When Cu2In2TeS3 (No. 5) is calculated with GGA-PBEsol, the formation enthalpy is -0.4 eV/atom. When NaLi2AgI4 (No. 121) is calculated with r²SCAN (remark: doubtful: it includes the strain energy of another functional's geometry), the formation enthalpy is -1.2 eV/atom. When TiCu3AgAl (Amm2) is calculated with r²SCAN, the formation enthalpy is -0.1 eV/atom. We ran GGA-PBEsol on TiTa2Si2 (No. 127) and found that its formation enthalpy is -0.7 eV/atom. When Na4Lu4SeS7 (No. 160) is calculated with r²SCAN, the formation enthalpy is -2.1 eV/atom. We ran r2SCAN+D3(BJ) on CaOF (No. 12) and found that its formation enthalpy is -3.2 eV/atom. When TiNb5Ni9 (Cm) is calculated with r2SCAN+rVV10, the formation enthalpy is -0.1 eV/atom. We ran PET-OMAD-S (machine-learned potential) on TaAlSi (P3212) and found that its formation enthalpy is -0.4 eV/atom. When SnSi3O8 (No. 156) is calculated with MS2, the formation enthalpy is -2.5 eV/atom. We ran HSE on B19 MoRh (remark: doubtful: it includes the strain energy of another functional's geometry) and found that its formation enthalpy is -0.2 eV/atom. When Cr3WMo2C6 (No. 156) is calculated with HSE, the formation enthalpy is 0.2 eV/atom. When Ti2MoNi (No. 123) is calculated with optB88-vdW (remark: doubtful: it includes the strain energy of another functional's geometry), the formation enthalpy is -0.3 eV/atom. We ran PET-OMat-S (machine-learned potential) on VHf2Se2S4 (No. 12) (remark: doubtful: it includes the strain energy of another functional's geometry) and found that its formation enthalpy is -1.2 eV/atom. We ran r²SCAN on A15 V3Pd and found that its formation enthalpy is -0.1 eV/atom. When Ge8Se5S3 (Cm) is calculated with r2SCAN+rVV10, the formation enthalpy is -0.2 eV/atom. When perovskite BiInO3 (No. 33) is calculated with GGA-PBEsol, the formation enthalpy is -1.5 eV/atom. We ran r2SCAN-L on TiNbRu3Al (No. 38) (remark: doubtful: it includes the strain energy of another functional's geometry) and found that its formation enthalpy is -0.7 eV/atom. We ran r²SCAN on Ba4Hg2AsP3 (No. 1) (remark: doubtful: it includes the strain energy of another functional's geometry) and found that its formation enthalpy is -1.0 eV/atom. We ran HSE on Zn2STe (I-42d) and found that its formation enthalpy is -0.7 eV/atom. When Fe3CoPt2Ni6 (Pm) is calculated with r²SCAN, the formation enthalpy is -0.1 eV/atom. When Zr3Rh2AuAl3 (No. 189) is calculated with GGA-PBEsol, the formation enthalpy is -0.8 eV/atom. When LiAgAlGaS4 (No. 82) is calculated with rSCAN, the formation enthalpy is -1.1 eV/atom. We ran GGA-PBEsol on PtCu3 (I4/mmm) and found that its formation enthalpy is -0.1 eV/atom. In experiments on PtCu3 (Pm-3m), the formation enthalpy is -43.19 kJ/mol (powder, direct synthesis calorimetry). We ran GGA-PBEsol on Sr2MgP2 (No. 36) and found that its formation enthalpy is -1.1 eV/atom.